DFT results

compound; symmetry; system; functional; remark; formation energy [eV/atom]; measured
VIr3; Pm-3m; -; RPA@r²SCAN; -; -0.53; -
FeNi2W; P4/mmm; -; GAM; -; 0.22; -
B11 TiAg; No. 129; -; r2SCAN; -; -0.06; formation enthalpy -3.199 kJ/mol (powder, direct synthesis calorimetry)
triclinic H2 In2 S1 Se1; No. 1; (1,1) superlattice; rev-vdW-DF2; -; -0.34; -
tetragonal ordered InSe₀.₅S₀.₅; No. 129; (4,4) superlattice; HSE06; -; -0.43; -
C15 TaV₂; No. 227; -; HSE06; -; -0.17; -
tetragonal intermetallic Fe₂CoAl₄; No. 139; -; PBEsol; -; -0.35; -
Ba2CuAs; Fm-3m; -; SevenNet-0 (machine-learned potential); -; -0.58; -
orthorhombic intermetallic TaNi₃AlGa; No. 47; (1,1) superlattice; PET-OMat-S (machine-learned potential); -; -0.41; -
LaYTa2O8; P2; 1 + 1 superlattice; BLYP; doubtful: it includes the strain energy of another functional's geometry; -3.54; -
Ba2AgAuIn; Pmmn; 2 + 2 superlattice; r2SCAN; -; -0.56; -
monoclinic C3 Hf4 N3 Y2; No. 10; (1,1) superlattice; r2SCAN; -; -1.55; -
CsRbC2N2; Pc; 2 + 2 superlattice; PBEsol; -; -0.22; -
tetragonal intermetallic Sc₄FeCo; No. 97; -; OFR2; doubtful: it includes the strain energy of another functional's geometry; -0.13; -
Pd3CuAgSb; Pmma; 2 + 2 superlattice; r2SCAN; -; -0.22; -
tetragonal barium cadmium bismuth hydride (BaCdBiH); No. 129; -; r2SCAN; -; -0.64; -
rhombohedral C1 Hg1 N2; No. 166; -; r2SCAN; -; 0.46; C1 Hg1 N2 (phase not stated): formation enthalpy 276 kJ/mol (298 K)
orthorhombic niobium cobalt silicide (NbCoSi); No. 62; -; r2SCAN; -; -0.71; -
tetragonal ordered Hf₀.₅Ti₀.₅In₀.₅Al₀.₅; No. 99; -; HSE06; -; -0.32; -
tetragonal lanthanum vanadium nitride (LaVN₂); No. 123; -; PBEsol; -; -1.28; -
hexagonal barium platinum copper antimonide (Ba₂PtCuSb₂); No. 187; -; PET-MAD-S 1.6 (machine-learned potential); -; -0.98; -
orthorhombic As2 Ga3 In1 N1 P1; No. 25; (1,1) superlattice; HSE06; doubtful: it includes the strain energy of another functional's geometry; -0.22; -
orthorhombic C2 Ge2 Pb1 Sn1; No. 44; (1,1) superlattice; PBEsol; doubtful: the cells may differ in a second way, such as a distortion that only some of them made, so their differences needn't come from the stated change; 0.80; -
hexagonal ordered RbZnAs₀.₅P₀.₅; No. 187; (1,1) superlattice; PBEsol; -; -0.41; -
BaLa2O2; I4/mmm; -; PBEsol; -; -2.27; -
Heusler MnCo₂Ge; -; -; RPA@PBEsol; doubtful: it includes the strain energy of another functional's geometry; -0.24; formation enthalpy -126.4 kJ/mol (powder, 298 K, high-temperature direct synthesis calorimetry)
hexagonal scandium gallium sulfide (Sc₂GaS); No. 194; -; r2SCAN; -; -1.34; -
monoclinic ordered RbAlAs₀.₅P₀.₅; No. 10; (1,1) superlattice; rSCAN; doubtful: it includes the strain energy of another functional's geometry; -0.57; -
Cu2CdGeS4; I-42m; -; PBEsol; -; -0.45; -
monoclinic ordered TaAs₀.₅P₀.₅; No. 8; -; r2SCAN; -; -0.82; -
monoclinic ordered InSb₀.₅As₀.₅; No. 8; -; LAK; -; -0.36; -
orthorhombic C1 N1 V1 Zr1; No. 51; -; r²SCAN-L; doubtful: it includes the strain energy of another functional's geometry; -0.97; -